Simulation summary

Pt3TeS5 (Cm) was studied in rVV10, where its lowest optical phonon at the zone centre (negative if imaginary) equals 55.97 cm⁻¹. YPd5Sn (P4/mmm) was studied in HISS, where its volume equals 17.9 Å³/atom. CdAs2 (I4122) (-1.6% uniaxial strain along [110]) was studied in r²SCAN, where its energy relative to the unstrained cell equals 1.574 meV/atom and its uniaxial stress, positive in tension equals -1.104 GPa. Within PBEsol, A15 V3Pt (Pm-3n) (-1.5% uniaxial strain along [110]) (remark: without LO-TO splitting) is found to have a highest zone-center phonon of 299 cm-1. the molybdenum arsenide MoAs2 (C2/m) (+4.5% uniaxial strain along [001]) was studied in PBEsol (remark: without LO-TO splitting), where its highest zone-center phonon equals 307 cm-1. α-Ti (P63/mmc) was studied in LDA, where its density of states within about 0.2 eV of the Fermi level equals 1.175 states/eV per atom, its mean Fermi velocity equals 2.635 10⁵ m/s, its Drude plasma energy (mean over directions) equals 3.948 eV, its Drude plasma energy (in the basal plane) equals 3.926 eV, its Drude plasma energy (along c) equals 3.993 eV and its resistivity times mean free path, ρλ (mean over directions) equals 11.29 10⁻¹⁶ Ω m². As measured, it has a plasma energy of 2.52 eV (Drude fit by eye to infrared optical constants). Within PBEsol, AgAu2TeSe3Br (Cm) is found to have a formation energy of 0.00 eV/atom. Within PBEsol, BaSi2 (P4332) (-2.4% biaxial strain in the (001) plane) is found to have a volume of 24.0 Å³/atom. Measurements on unstrained BaSi2 (P-3m1) find a volume of 25.20 Å³/atom (diffraction). the scandium indium oxide Sc3InO6 (R-3) was studied in AM05, where its electron effective mass equals 0.87 m_e. Within AM05, ordered Cs0.75Rb0.25HSe (P1) is found to have a volume of 33.7 Å³/atom. the tantalum gallium carbide Ta2GaC (R3m) was studied in r²SCAN, where its density of states within about 0.2 eV of the Fermi level equals 0.328 states/eV per atom and its mean Fermi velocity equals 5.773 10⁵ m/s. the strontium tin selenide SrSn4Se5 (Immm) (-3% uniaxial strain along [010], other dimensions held) was studied in PBEsol, where its energy relative to the unstrained cell equals 11.86 meV/atom and its uniaxial stress, positive in tension equals -4.891 GPa. SnGeIn2S5 (R3m) was studied in r²SCAN+rVV10, where its bulk modulus equals 35 GPa. Within PBEsol+DMFT, the palladium silver gold oxide Pd3AgAu2O6 (P2/m) is found to have a largest lasting moment of a d shell in the paramagnet of 0.048 μB, a largest instantaneous moment of a d shell of 0.855 μB and a mass enhancement of the quasiparticles of 1.031. Within PBEsol, GaBP2 (P-4m2) (remark: without LO-TO splitting) is found to have a highest zone-center phonon of 675 cm-1. Within HSE06, intermetallic Ba2SrCu6Ga3 (C2/m) is found to have a volume of 22.6 Å³/atom. intermetallic NbPd4 (I4/m) (-0.5% biaxial strain in the (001) plane) was studied in PBEsol, where its volume equals 14.9 Å³/atom. Within PBEsol, La2CuAgGe2 (P-6m2) is found to have a volume of 22.3 Å³/atom. CuGaSiSe4 (I-4) was studied in PBEsol, where its long-wavelength refractive index (mean over directions) equals 2.989. Cu3Au-type MnPt3 (+2% biaxial strain in the (111) plane) was studied in AM05, where its density of states within about 0.2 eV of the Fermi level equals 0.826 states/eV per atom, its mean Fermi velocity equals 3.963 10⁵ m/s, its spin polarisation near the Fermi level equals 27.31 %, its largest spin moment on one atom equals 3.707 μB, its energy relative to the unstrained cell equals 14.89 meV/atom and its mean in-plane stress, positive in tension equals 8.013 GPa. Measurements on unstrained MnPt3 (Cu3Au type, Pm-3m) find an ordered moment of 3.6 μB (for Mn, 77 K, atomically ordered). the manganese gallium germanide MnGaGe (P4/nmm) (-1.6% uniaxial strain along [100]) was studied in PBEsol, where its lowest optical phonon at the zone centre (negative if imaginary) equals 93.53 cm⁻¹. ordered Cd0.5Zn0.5Se0.5Te0.5 (P3m1) (-1.5% biaxial strain in the (0001) plane) was studied in r²SCAN+D3(BJ)+SOC, where its energy relative to the unstrained cell equals 3.627 meV/atom and its mean in-plane stress, positive in tension equals -1.403 GPa. Pb2SnSeS2 (C2/c) was studied in MACE-MPA-0 (machine-learned potential), where its formation energy equals -0.50 eV/atom. Within PET-MAD-S 1.6 (machine-learned potential), Au2HgSnS3Te (Cm) is found to have a formation energy of -0.17 eV/atom. Mg2Si2AsP3 (C2) was studied in LDA (remark: doubtful: it includes the strain energy of another functional's geometry), where its formation energy equals -0.39 eV/atom. Sr2Cr3As2O2 (I-4m2) (-3% biaxial strain in the (001) plane) was studied in PBEsol, where its calculated band gap equals 0.00 eV. intermetallic HfWAu8 (Cmmm) was studied in PBEsol, where its lowest optical phonon at the zone centre (negative if imaginary) equals 52.43 cm⁻¹. Within PET-OMat-S (machine-learned potential), intermetallic Mo2PtNi (I4/mmm) is found to have an elastic constant C44 of 138.9 GPa and a Poisson's ratio (Hill average) of 0.319. Within r²SCAN, the cesium yttrium tin chloride CsYSnCl6 (P312) (-0.75% biaxial strain in the (0001) plane) (remark: without LO-TO splitting) is found to have a highest zone-center phonon of 254 cm-1. the scandium bismuth sulfide ScBiS2 (C2/c) (-1.6% uniaxial strain along [010]) was studied in HSE06, where its volume equals 24.4 Å³/atom. Within PET-OMat-S (machine-learned potential), ordered Ta0.5Nb0.5W3 (P4/mmm) is found to have a lowest optical phonon at the zone centre (negative if imaginary) of 127.0 cm⁻¹. intermetallic CoNi5 (P-62m) (on the lattice of CoPd5) was studied in EAM (force field), where its lowest optical phonon at the zone centre (negative if imaginary) equals 45.27 cm⁻¹.